Computed values

## L12 Ni3Cr in Pm-3m, No. 221
SCAN+rVV10 results
atomic volume: 10.8 A^3/atom

## HgZnSe2 in P3m1
DFT-PBEsol results
atomic volume: 25.5 A^3/atom

## ZnCd4S4Se in R3m, No. 160
rev-vdW-DF2 results
atomic volume: 25.4 A^3/atom

## LuAg2GaS4 in I-4
PET-OMat-S (machine-learned potential) results
atomic volume: 24.1 A^3/atom

## Bi3Sr6I2Br in C2/m, No. 12
DFT-HSE06 results
atomic volume: 40.5 A^3/atom

## Pt4La4SbAs3 in Imm2, No. 44
DFT-PBEsol results
atomic volume: 22.6 A^3/atom

## HgCd2Mg3Te6 in P3m1, No. 156
PET-MAD-S 1.6 (machine-learned potential) results
atomic volume: 34.5 A^3/atom

## Sn2Cd3MgO8 in R-3m, No. 166
DFT-r2SCAN results
atomic volume: 13.2 A^3/atom

## hexagonal zinc telluride in P63mc, No. 186
PET-MAD-S 1.6+D3(BJ) (machine-learned potential) results
atomic volume: 28.0 A^3/atom
observed: volume 27.59 Å³/atom (diffraction)

## WSTe in R3m, No. 160, external pressure of 0.5 GPa
rev-vdW-DF2 results
atomic volume: 21.2 A^3/atom

## PbTl2Se2O8 in R-3m
SevenNet-l3i5 (machine-learned potential) results
atomic volume: 17.7 A^3/atom

## CuLaSb in P-6m2, No. 187
PET-MAD-S 1.6 (machine-learned potential) results
atomic volume: 24.7 A^3/atom

## AlLaPAs in R3m, No. 160
DFT-HSE06 results
atomic volume: 29.1 A^3/atom

## AlGaHf in P-6m2, No. 187
MS1 results
atomic volume: 17.1 A^3/atom

## AlGaCu2Te4 in I-4, No. 82
DFT (LDA) results
atomic volume: 26.0 A^3/atom

## ZnAuCuGeSe4 in I-4, No. 82
BEEF-vdW results
atomic volume: 24.7 A^3/atom

## lead diselenide in P42/mnm, No. 136
DFT (LDA) results
atomic volume: 29.6 A^3/atom

## Pt8VNb in Cmmm, No. 65
r2SCAN+D3(BJ) results
atomic volume: 15.0 A^3/atom

## niobium diphosphide in C2/m, No. 12, +3.6% uniaxial strain parallel to [010]
MS0 results
atomic volume: 16.3 A^3/atom

## Ga2ZnCuSr in I-4m2, No. 119
DFT-HSE06 results
atomic volume: 20.1 A^3/atom

## Hg3As2Cl2 in P-1, No. 2
HSE06+D3 results
atomic volume: 29.6 A^3/atom

## La3P2S in C2/m, No. 12
DFT-HSE06 results
atomic volume: 26.8 A^3/atom

## RaLi2GeSe4 in I-42m, No. 121
B3PW91 results
atomic volume: 27.1 A^3/atom

## CuScTe2 in P-421m, No. 113
r2SCAN+D3(BJ) results
atomic volume: 24.6 A^3/atom

## BiZrTi in I4/mmm, No. 139
WC results
atomic volume: 22.0 A^3/atom

## CrB-type VB in Cmcm, -2.4% uniaxial strain along [010]
AM05 results
atomic volume: 8.7 A^3/atom
observed: unstrained VB (Cmcm): volume 9.43 Å³/atom (diffraction)

## ZnAu4In3 in P4/mmm, No. 123
DFT-PBEsol results
atomic volume: 18.7 A^3/atom

## La3YSc4S12 in Pm
MS0 results
atomic volume: 22.7 A^3/atom

## Zn2Ir in Fm-3m, No. 225
DFT-PBEsol results
atomic volume: 16.4 A^3/atom

## Bi2Pd in Fm-3m
PET-OMAD-S (machine-learned potential) results
atomic volume: 25.8 A^3/atom
observed: Bi2Pd (I4/mmm): volume 24.46 Å³/atom (diffraction)

## KGeO6I in P312, No. 149, -1.2% uniaxial strain parallel to [1-100]
optB88-vdW results
atomic volume: 15.4 A^3/atom

## PbAg2MgSe4 in I-42m, No. 121
DFT-r2SCAN results
atomic volume: 28.2 A^3/atom